First-principles data

When tetragonal SrFeCO₂ (P4/mmm) (under biaxial strain of +2.4% in the (100) plane) is calculated with PBEsol, the DOS within ~0.2 eV of E_F is 0.410 states/eV per atom, the spin polarization near the Fermi level is -11.04 %, the maximum site-projected spin moment is 2.152 μB and the mean in-plane stress σ_∥ (positive = tensile) is 5.673 GPa.
We ran PET-OMAD-S (machine-learned potential) on RuPt (P4/mmm) (+1.6% biaxial strain in the (001) plane) and found that its average volume per atom is 14.4 Å3/atom.
We ran PBEsol on tetragonal BiSbO₄ (P4̄m2) (remark: doubtful) and found that its DOS within ~0.2 eV of E_F is 0.235 states/eV per atom.
When rhombohedral AlGaO₃ (R3̄) is calculated with GLLB-SC, the computed bandgap energy is 6.71 eV. Experiment gives AlGaO3 (alloy, R-3c) a band gap of 6.45 eV (film, XPS energy-loss onset).
When wurtzite BP (P6₃mc) (under biaxial strain of -1% in the (0001) plane) is calculated with LDA, the average volume per atom is 11.1 Å3/atom. Experimentally, unstrained BP (F-43m) has a volume of 11.68 Å³/atom (diffraction).
When lonsdaleite Ge (uniaxial strain ε = +0.8% along [112̄0]) is calculated with AM05 (remark: without LO-TO splitting), the highest phonon wavenumber at q = 0 (without LO–TO splitting) is 285 cm⁻¹. Experiment gives unstrained Ge (4-layer polytype, P63/mmc) a highest zone-centre phonon of 299 cm⁻¹ (powder, Raman).
When cubic GaN (Fm3̄m) (same cell size and shape as AlN) is calculated with r2SCAN, the G_VRH is 254.1 GPa, the E_Hill is 638.9 GPa, the C11 is 735.1 GPa, the C12 is 290.3 GPa and the C44 is 277.8 GPa. In experiments on unstrained GaN (P63mc), the shear modulus is 118 GPa and the Young's modulus is 290 GPa.
We ran PET-OMat-S (machine-learned potential) on monoclinic SnSi₃Ge₄ (Cm) (under biaxial strain of -1.5% in the (100) plane) and found that its energy difference ΔE with respect to the unstrained lattice is 5.262 meV atom⁻¹ and its mean in-plane stress σ_∥ (positive = tensile) is -2.407 GPa.